DFT results

When Al4GeAs2Se in I-4 is calculated with r²SCAN, the computed bandgap is 1.36 eV.
We ran r²SCAN on Fe4Pd5 in I4/mmm and found that its computed bandgap is 0.00 eV.
When CdSc4InO8 in F-43m is calculated with r²SCAN, the computed bandgap is 0.00 eV.
When HfSnO4 in Cmmm is calculated with an optimally tuned hybrid with spin-orbit coupling, the computed bandgap is 4.87 eV.
In the lab, NaNbO3 (Pbcm) shows a band gap of 3.78 eV (295 K, spectroscopic ellipsometry). We ran r2SCANh on NaNbO3 (sodium niobium oxide) in Cmc21 and found that its computed bandgap is 4.12 eV.
We ran HSE06 on BaYb3O4 in R-3m and found that its computed bandgap is 0.00 eV.
When MoO3 (α, orthorhombic, Pnma) is measured, the optical gap is 3.1 eV (powder, 298 K, approximate, UV-Vis diffuse reflectance). We ran HSE06 on MoO3 (molybdic oxide) in P31c and found that its computed bandgap is 3.85 eV.
When Ag2SiS3 in Imm2 is calculated with HSE06, the computed bandgap is 1.62 eV.
When CaAl in Cmcm is calculated with r2SCAN+rVV10, the computed bandgap is 0.00 eV.
We ran HSE06 on BiWSbO6 in Pca21 and found that its computed bandgap is 2.72 eV.
In experiments on BeS (F-43m), the band gap is 5.5 eV. We ran HSE06 on BeS (beryllium sulphide) in P63mc and found that its computed bandgap is 4.59 eV.
When Y2ZnAs4 in P-4m2 is calculated with PBEsol, the computed bandgap is 0.00 eV.